La5In (P4/mmm, tetragonal)
functional: r2SCAN
elastic constant C33: 29.68 GPa
elastic constant C44: 23.94 GPa
Poisson's ratio (Hill average): 0.296
longitudinal speed of sound in a polycrystal: 2.592 km/s
transverse speed of sound in a polycrystal: 1.395 km/s
elastic Debye temperature: 141.4 K

Mg2CdZn3Te6 (P3m1)
functional: MACE-MPA-0+D3(BJ) (machine-learned potential)
lowest optical phonon at the zone centre (negative if imaginary): 18.91 cm⁻¹

Au2AgZn (P4/mmm, tetragonal)
functional: PBEsol+SOC
density of states within about 0.2 eV of the Fermi level: 0.283 states/eV per atom

NbPtSi (P4/nmm)
functional: r2SCAN
resistivity from phonons at 300 K (in the basal plane): 54.53 μΩ cm
resistivity from phonons at 300 K (along c): 20.78 μΩ cm
electron-phonon coupling constant λ: 0.539
electrons' mean free path at 300 K: 4.623 nm

wurtzite cadmium(II) selenide (P63mc, hexagonal), biaxial ε_∥ = +2%, (10-10) plane
functional: HSEsol
volume: 28.4 Å³/atom
experimental value: unstrained CdSe (P63mc): volume = 28.05 Å³/atom (diffraction)

Pb2SnS2Te (P-3m1, trigonal), uniaxial strain ∥ [0001]: -1.2%
functional: HSE06
mean transverse strain: 0.402 %

SnPbHf2O6 (R3m, rhombohedral)
functional: r2SCAN
remark: doubtful: two programs disagree under PBEsol
birefringence (extraordinary less ordinary index): -0.065

SnPbSi2O8 (Cmm2, orthorhombic)
functional: PBEsol
lowest optical phonon at the zone centre (negative if imaginary): 100.1 cm⁻¹

cubic BaF2 (Fm-3m)
functional: PBEsol
lowest optical phonon at the zone centre (negative if imaginary): 183.0 cm⁻¹
mean lattice thermal conductivity at 300 K: 6.620 W/(m K)
mean lattice thermal conductivity at 300 K with a single isotope of each element: 6.635 W/(m K)
experimental value: thermal conductivity = 0.109 W/(cm K) (single crystal, 305 K)

antiperovskite Ca3SnO (Pm-3m, cubic), biaxial ε_∥ = +0.75%, (111) plane
functional: vdW-DF2
energy relative to the unstrained cell: 0.961 meV/atom
mean in-plane stress, positive in tension: 0.931 GPa

Ag2Ni3Sn2 (R-3m)
functional: PBEsol
density of states within about 0.2 eV of the Fermi level: 0.463 states/eV per atom
shear modulus (Hill average): 37.42 GPa
Young's modulus (Hill average): 102.5 GPa
elastic constant C11: 217.0 GPa
elastic constant C12: 137.9 GPa
elastic constant C13: 75.62 GPa

ScAgZnSn (Pmmm)
functional: PBEsol
lowest optical phonon at the zone centre (negative if imaginary): 79.20 cm⁻¹

gallium(III) arsenide, +0.75% shear deformation between [110] and [001]
functional: HSE06
calculated smallest direct gap: 1.358 eV
energy relative to the unstrained cell: 0.247 meV/atom
shear stress: 0.456 GPa
experimental value: unstrained GaAs (cubic, F-43m): band gap = 1.42 eV (direct)

Cu4Pt (C2/m, monoclinic)
functional: EAM (force field)
bulk modulus: 155 GPa

Ni2AlGa (P4/mmm, tetragonal)
functional: PBEsol
volume: 11.8 Å³/atom

Hf3TaO (Pm-3m, cubic), uniaxial strain ∥ [110]: +4.5%
functional: LDA
remark: without LO-TO splitting
highest zone-center phonon: 591 cm-1